Within r2SCAN meta-GGA, cristobalite-type BAsO₄ is found to have a unit-cell edge length a of 4.495 Å, a lattice parameter c of 6.824 Å, a calculated density of 3.606 g cm⁻³, an average nearest-neighbor distance of 1.508 Å, a shortest O–neighbor distance in the first coordination shell of 1.471 Å and a longest O bond length in the first coordination shell of 1.471 Å. In experiments on it, a = 4.467, c = 6.79 Å (tetragonal) and the density is 3.64 g/cm³ (tetragonal, 298 K).

Within DFT (PBEsol), HfScCu (space group #129) is found to have a DOS near EF (about ±0.2 eV) of 1.246 states/eV per atom, a VRH shear modulus G of 43.43 GPa, a Hill-averaged Young's modulus of 113.3 GPa, a single-crystal elastic constant C11 of 156.2 GPa, a single-crystal elastic constant C12 of 52.21 GPa and a single-crystal elastic constant C13 of 78.23 GPa.

Within PET-MAD-S 1.6 (machine-learned potential), Ra₂ZrSnO₆ (space group #225) (remark: without LO-TO splitting) is found to have a highest-frequency Γ mode without LO–TO splitting of 679 cm^-1.

Within SCAN+rVV10, In₃AlN₂SbP (space group #8) is found to have a DOS near EF (about ±0.4 eV) of 0.099 states/eV per atom.

Sr₂MnO₃ (space group #71) ([010] axis strained by +1%, remaining dimensions unchanged) was studied in MS1, where its magnetic moment per atom equals 0.55 Bohr magnetons per atom.

Within r2SCAN+rVV10, Sr₂NiCuAs₂ (space group #187) is found to have a cell volume per atom of 21.6 Å^3/atom.

Sn₂Ge₃C₅Si₂ (space group #1) was studied in r2SCAN meta-GGA, where its ΔHf equals 0.61 eV per atom.

ordered Sc₀.₂₅Ga₀.₂₅Al₀.₅N (space group #65) was studied in r2SCAN meta-GGA, where its me* equals 0.56 m₀.

Within DFT (PBEsol), Al5N2P2As (space group R3m) (-1% uniaxial strain along [1-100]) is found to have a DOS near EF (about ±0.2 eV) of 0.081 states/eV per atom, a strain energy per atom of 0.549 meV per atom and a uniaxial stress σ (positive in tension) of -1.082 GPa.

Within DFT (PBEsol), TlHHfF₆ (space group #1) is found to have a minimum optical phonon frequency ω_min at the Γ point (imaginary modes negative) of 26.37 cm^-1, a mean electronic dielectric constant ε∞ of 2.241 and a directionally averaged long-wavelength refractive index of 1.497.

Within PET-OMat-S (machine-learned potential), V₂Ru₃ (space group #139) is found to have a minimum optical phonon frequency ω_min at the Γ point (imaginary modes negative) of 70.69 cm^-1.

Within HSEsol, Mg₅ZnS₂Te₄ (space group #156) is found to have a calculated energy band gap of 2.45 eV.

Sc₃Pt₂Au (space group #123) was studied in OFR2, where its DOS near EF (about ±0.2 eV) equals 0.589 states/eV per atom.

CaMgZnAl (space group #216) was studied in PET-MAD-S 1.6 (machine-learned potential) (remark: without LO-TO splitting), where its highest-frequency Γ mode without LO–TO splitting equals 250 cm^-1.

CdSn4S5 (space group I4) was studied in vdW-DF3-opt1 (remark: doubtful: the gap is so narrow that the bands may be inverted), where its harmonic average of the effective mass of holes over crystal directions equals 0.238 m₀.

FeSi-type RuGe was studied in r2SCAN meta-GGA, where its calculated energy band gap equals 0.18 eV. Experimentally, RuGe (P213) has a band gap of 0.15 eV (B20 cubic, ceramic, electrical resistivity).

Within DFT (PBEsol), Ba2CaSnTe4 (space group P2/m) is found to have a static dielectric constant ε0 of 20.5.

Within RPA@PBEsol, TiRu₃ (space group #221) (remark: doubtful: it includes the strain energy of another functional's geometry) is found to have a ΔHf of -0.18 eV per atom.

C16 Zr2Ni (space group I4/mcm) was studied in HSE06 hybrid DFT, where its cell volume per atom equals 18.3 Å^3/atom. Experimentally, Zr2Ni (I4/mcm) has a volume of 18.47 Å³/atom (diffraction).

Within HSE06 hybrid DFT, Rb₂TeCl₄I₂ (space group #139) (pressure: 4.5 GPa) is found to have a calculated energy band gap of 1.71 eV.

Within PBEsol+U, ordered Mg₀.₅Cd₀.₂₅Zn₀.₂₅Te₀.₅Se₀.₅ (space group #25) is found to have a me* of 0.14 m₀.

Within GFN1-xTB (tight binding), ordered Sn₀.₅Ge₀.₂₅Si₀.₂₅ (space group #156) ((112̄0) in-plane biaxial strain of -0.75%) (remark: doubtful: this method may have relaxed the cell to another structure than the given one) is found to have a strain energy per atom of -3.083 meV per atom and a ⟨σ∥⟩ (tension positive) of 0.847 GPa.

Within DFT (PBEsol), TiNi2 (space group Fd-3m) is found to have a minimum optical phonon frequency ω_min at the Γ point (imaginary modes negative) of -39.38 cm^-1.

KBaSc2O6 (space group P4/mmm) was studied in DFT (PBEsol), where its elastic Debye temperature θD equals 432.2 K.